{"formula": "Ga2Si2P3Br3", "case": "two-dimensional structure", "xc": "N12-SX", "computed minimum direct energy gap [eV]": 3.124}
{"formula": "C10H8", "sg": "P21/c", "case": "at 1 GPa", "xc": "TASK", "remark": "doubtful", "hole effective mass mh* harmonically averaged over directions [m_0]": 2.736}
{"formula": "triclinic MnBiAsO5", "sg": "P-1", "xc": "HSE06", "computed minimum direct energy gap [eV]": 3.783, "largest on-site spin moment [Bohr magnetons]": 4.600}
{"formula": "BaSrCuP2", "sg": "Cmc21", "case": "-1% biaxial strain in the (001) plane", "xc": "r2SCAN", "a-axis lattice constant [Å]": 4.099, "b lattice parameter [Å]": 17.46, "cell parameter along the c axis [Å]": 7.539, "density [g/cm³]": 4.314, "mean distance to the closest neighbouring atom [Å]": 2.630, "minimum first-shell distance around Sr [Å]": 3.074}
{"formula": "rhombohedral Mg2AsBiO6", "sg": "R3", "case": "on the lattice of Mg2ScBiO6", "xc": "r2SCAN", "ΘD (elastic) [K]": 485.0}
{"formula": "tetragonal oxygen", "sg": "I4/mmm", "case": "at 2 GPa", "xc": "r2SCAN+D3(BJ)", "remark": "doubtful", "cell parameter along the c axis [Å]": 7.239, "mean distance to the closest neighbouring atom [Å]": 1.219, "minimum first-shell distance around O [Å]": 1.219, "largest O–ligand distance in the first coordination shell [Å]": 1.219, "change in cell volume [%]": -5.135}
{"formula": "monoclinic LiAs3O8", "sg": "C2/m", "case": "-3% biaxial strain in the (001) plane", "xc": "HSE06", "computed band gap [eV]": 3.61}
{"formula": "orthorhombic Ag2HgGeS2Se2", "sg": "Fmm2", "xc": "HSE06", "V/N [Å3/atom]": 25.0}
{"formula": "Cu3W13", "sg": "Amm2", "xc": "r2SCAN+SOC", "density of states within about 0.4 eV of the Fermi energy [states/eV per atom]": 0.632}
{"formula": "Sr4Ti4O11", "sg": "Amm2", "xc": "TPSS", "density of states within about 0.4 eV of the Fermi energy [states/eV per atom]": 0.261, "spin polarization near EF [%]": 26.04, "largest on-site spin moment [Bohr magnetons]": 0.380}
{"formula": "CuYS2", "sg": "P-4m2", "xc": "MGGAC", "median optical excitation energy [eV]": 5.619}
{"formula": "tetragonal KCuC2", "sg": "P4/mmm", "xc": "SevenNet-0 (machine-learned potential)", "remark": "without LO-TO splitting", "top zone-centre optical mode [cm^-1]": 1922, "expt.": "KCuC2 (P42/mmc): highest zone-centre phonon 1959 cm⁻¹ (powder, Raman)"}
{"formula": "La5YSe4", "sg": "I4/m", "xc": "PET-OMat-S (machine-learned potential)", "lowest zone-centre optic mode frequency (negative when imaginary) [cm^-1]": 18.46}
{"formula": "triclinic MgSb4O8", "sg": "P-1", "xc": "MACE-MPA-0 (machine-learned potential)", "formation energy from the elements [eV atom⁻¹]": -1.57}
{"formula": "YNiLi", "sg": "Pmma", "case": "on the lattice of YNiCu", "xc": "HISS", "computed band gap [eV]": 0.00}
{"formula": "orthorhombic Ni3Au3Ga2", "sg": "Pmmm", "xc": "MACE-MPA-0 (machine-learned potential)", "shear modulus (VRH average) [GPa]": 41.95, "Hill-averaged Young's modulus [GPa]": 114.7, "νH": 0.367, "longitudinal sound velocity vl (polycrystalline) [km/s]": 3.903, "polycrystalline transverse sound velocity [km/s]": 1.791, "ΘD (elastic) [K]": 247.1}
{"formula": "tetragonal RhPt8", "sg": "I4/mmm", "case": "+0.75% uniaxial strain along [001]", "xc": "HSEsol", "computed band gap [eV]": 0.00}
{"formula": "SrMgZnF6", "sg": "P312", "case": "+1% biaxial strain in the (0001) plane, other dimensions held", "xc": "DSH", "computed band gap [eV]": 11.83}
{"formula": "tetragonal V4Fe4Co", "sg": "I4/mmm", "xc": "PBEsol", "remark": "doubtful: it relaxed to a cell whose proportions differ from the given one's by over 8%", "formation energy from the elements [eV atom⁻¹]": -0.11}
{"formula": "orthorhombic V4Nb2MoWTe16", "sg": "Amm2", "xc": "rVV10", "a-axis lattice constant [Å]": 13.88, "b lattice parameter [Å]": 7.328, "cell parameter along the c axis [Å]": 12.69, "density [g/cm³]": 6.973, "mean distance to the closest neighbouring atom [Å]": 2.761}
{"formula": "BaSrLaTaO6", "sg": "Cm", "xc": "r2SCAN", "conduction-band effective mass [m_0]": 0.90}
{"formula": "Sr2MgAl7", "sg": "P-4m2", "xc": "r2SCAN", "formation energy from the elements [eV atom⁻¹]": -0.25}
{"formula": "cubic NbFe2", "sg": "Fd-3m", "xc": "r2SCAN+rVV10", "total magnetic moment per atom [μ_B/atom]": 1.32}
{"formula": "orthorhombic In2Ga2Se3S", "sg": "Fmm2", "xc": "PET-MAD-S 1.6 (machine-learned potential)", "formation energy from the elements [eV atom⁻¹]": -0.61}